compound  space group  system  functional  remark  result  measured
Li4Cu3Mn5O16  C2/m  -  r²SCAN  the magnetic order is undecided  magnetic moment 0.36 μB/atom  -
wurtzite zinc monoxide  -  -  r²SCAN  -  magnetic moment 0.00 μB/atom  ZnO (P63mc): saturation moment per atom = 0.0045 μB (298 K, defect-induced magnetism, 480 nm thick film, maximum versus thickness; bulk is diamagnetic, SQUID magnetometry)
spinel magnesium scandium selenide  -  -  HSE  -  computed least direct gap 2.02 eV; computed band gap with spin-orbit coupling 1.86 eV  optical gap = 2.3 eV (a weak edge, below a stronger one near 2.8 eV, at 295 K, from a Tauc plot of absorption, on a powder)
Lu4Zr3O12  P-1  -  r²SCAN  -  bulk modulus 176 GPa  -
Ca3Pd2  R-3  (0001) surface  r2SCAN+rVV10  -  surface energy 0.83 J/m2  -
ErPtAs  P63/mmc  -  r²SCAN  -  density 12.33 g/cm³; energy above competing phases 12 meV/atom; states at Fermi level 0.21 per eV per atom  -
Ca2Sn2As3P  C2  -  DD-RSH-CAM with spin-orbit coupling  -  computed excess of the least direct gap over the band gap by DD-RSH-CAM 0.00 eV  -
CoPd6Cu  Fm-3m  (331) facet  r²SCAN  -  surface energy 1.71 J/m2  -
CdZnTe2  I-42d  -  r²SCAN  -  electronic permittivity by r2SCAN 7.71  -
KZnP  P63/mmc  neutral Zn vacancy, Zn-rich  r²SCAN  -  formation energy 2.66 eV  -
palladium monoselenide  P4_2/mbc  -  r²SCAN  -  bulk modulus 104 GPa  -
MnFe3Al4  I4/mmm  -  r²SCAN  -  volume 12.8 Å³/atom  -
Pt3ZnB  P-62m  -  r²SCAN  -  magnetic moment 0.00 μB/atom  -
Y2CoSn6  Cmmm  -  r²SCAN  -  density 7.25 g/cm³; energy above competing phases 15 meV/atom; cohesive energy 4.03 eV/atom; states at Fermi level 0.40 per eV per atom  -
Tl3HgBr5  I4/mcm  (100) facet  r²SCAN  -  surface energy 0.13 J/m2  -
Cu3AsSe3S  Cm  -  RPBE  -  adsorption energy of OH by RPBE 0.66 eV  -
Mg2Rh3In  Cmmm  (010) facet  RPA, on RPBE's structures  -  adsorption energy of CO in the RPA -1.75 eV  -
InGeTe  R-3m  neutral V(Te) center  r²SCAN  -  change of the net moment by a vacancy 0.00 μB  -
Sr3Ga2P4  C2/c  -  r²SCAN  -  volume 25.0 Å³/atom  -
Bi4As2Se3  P-3m1  -  r2SCAN+D4  -  bulk modulus 36 GPa  -
silver(I) tellurate  C2/c  -  HSE  -  computed band gap 1.25 eV  -
VRh2Be  Fm-3m  (311) surface  r²SCAN  -  work function 4.14 eV  -
inverse spinel magnesium ferrite  P4_122  -  r2SCAN+U  -  computed band gap 2.42 eV  -
BaPd2PbAs  I4/mmm  (001) facet, slab: large  RPBE  -  adsorption energy of C by RPBE 4.65 eV; adsorption energy of O by RPBE 0.13 eV; adsorption energy of C less that of O by RPBE 4.524 eV  -